DFT results

According to GGA-PBEsol, Ti2GaN in R-3m has a lowest Γ-point phonon frequency excluding acoustic modes (imaginary reported as negative) of 133.3 cm-1. At the HSE06+D3 level, trigonal calcium gallium selenide Ca2Ga2Se5 in P-3m1, No. 164 shows a volumetric mass density of 4.329 g/cm^3, a ⟨d_NN⟩ of 2.541 angstrom, a unit-cell edge length a of 4.023 angstrom, a unit-cell edge length c of 16.82 angstrom and a mean distance between the gallium site and the 4 closest atoms of 2.476 angstrom. At the HSE06 level, tetragonal Zr-Ag-Zn compound Zr4AgZn in P4/mmm, No. 123 (remark: doubtful: it includes the strain energy of another functional's geometry) shows an enthalpy of formation of -0.16 eV atom⁻¹. According to LDA, GaAl2Sb3 in C2221 (remark: doubtful: it includes the strain energy of another functional's geometry) has an enthalpy of formation of -0.14 eV atom⁻¹. According to r²SCAN+rVV10+SOC, tetragonal Ta-Ag-Ga compound Ta2AgGa5 in P4/mmm, No. 123 (remark: doubtful: it includes the strain energy of another functional's geometry) has an enthalpy of formation of -0.01 eV atom⁻¹. According to GGA-PBEsol, monoclinic Ga2Lu2P2SbAs in P2, No. 3 has a cell volume per atom of 22.5 A^3/atom. At the HSE06 level, orthorhombic W4Si3Ge5 in Imm2, No. 44 shows a calculated E_gap of 0.00 eV. According to DD-RSH-CAM, rhombohedral Tl2FBr in R-3m, No. 166 (on the lattice of Cs2FBr) has a calculated E_gap of 4.33 eV. At the PET-OMat-S (machine-learned potential) level, MgZn3Se4 in P3m1 shows an elastic constant C44 of 19.65 GPa, a ν_VRH of 0.304, a polycrystalline longitudinal sound velocity of 4.283 km/s, a polycrystalline transverse sound velocity of 2.271 km/s and an elastic-constant Debye temperature T_D of 260.3 K. At the PBEsol+SOC level, cubic Ti-Sn compound Ti3Sn in Pm-3m, No. 221 shows a density of states N(E) averaged over approximately E_F ± 0.2 eV of 1.458 states/eV per atom and an average Fermi velocity of 1.866 10⁵ m/s. At the GGA-PBEsol level, TaTi2MoP4 in Pmm2 shows an enthalpy of formation of -1.01 eV atom⁻¹. According to r²SCAN, orthorhombic Sn3GeO8 in Immm, No. 71 has a highest phonon frequency at q = 0 for the cell used in the calculation of 800.7 cm-1 and a mixing enthalpy with respect to P42/mnm GeO2 and P42/mnm SnO2 of 35.13 meV atom⁻¹. At the PET-MAD-S 1.6 (machine-learned potential) level, tetragonal PbBaF2Br2 in P4mm, No. 99 (remark: without LO-TO splitting) shows a highest optical phonon frequency at Γ of 265 cm-1. According to HSE06, trigonal Mo3TiC2Sn2 in P3m1, No. 156 (remark: doubtful: it includes the strain energy of another functional's geometry) has an enthalpy of formation of -0.21 eV atom⁻¹. At the GGA-PBEsol level, orthorhombic cesium zinc gallium selenide CsZn2GaSe4 in I222, No. 23 shows a lowest Γ-point phonon frequency excluding acoustic modes (imaginary reported as negative) of -46.54 cm-1, an average electronic part of the relative permittivity of 5.683 and a static refractive index n(0) averaged over directions of 2.384. At the LDA level, Ag4TiTe2S2 in C2 (remark: doubtful: it includes the strain energy of another functional's geometry) shows a mixing enthalpy with respect to I-42m Ag4TiTe4 and I-42m Ag4TiS4 of 2.522 meV atom⁻¹. According to MS-PBEl, NaSrInF6 in P312 has an average electron effective mass of 0.66 m_e. According to GGA-PBEsol, MgZn4Se5 in I-4m2 (-4.5% biaxial strain in the (001) plane, other dimensions held) has an E_strained − E_unstrained of 42.83 meV atom⁻¹ and a mean in-plane stress (negative in compression) of -7.291 GPa. According to HSE06+BSE, tetragonal lanthanum orthotantalate in I41/amd, No. 141 (remark: doubtful) has an E_B of the lowest-lying direct exciton of 0.852 eV and an index of refraction at 589 nm (excitons included) of 2.000. According to OFR2, tetragonal gallium aluminum antimonide Ga2AlSb3 in I-4m2, No. 119 (+3.6% uniaxial strain along [100]) has an E_strained − E_unstrained of 10.27 meV atom⁻¹ and a tension-positive uniaxial stress of 2.823 GPa. At the r²SCAN level, wurtzite AlN in P63mc (remark: without LO-TO splitting) shows a highest optical phonon frequency at Γ of 742 cm-1. As measured, AlN (F-43m) has a highest zone-centre phonon of 646 cm⁻¹ (film, infrared spectroscopic ellipsometry). According to GGA-PBEsol, monoclinic Ag-Ta-W-Mo compound AgTaWMo in Pm, No. 6 has a lowest Γ-point phonon frequency excluding acoustic modes (imaginary reported as negative) of 65.29 cm-1. According to r²SCAN, monoclinic cesium lithium indium iodide Cs2LiInI4 in P2/m, No. 10 has an enthalpy of formation of -1.42 eV atom⁻¹. According to PBE0+SOC, CaWS4 in I41/a has a calculated minimum vertical band gap of 2.499 eV.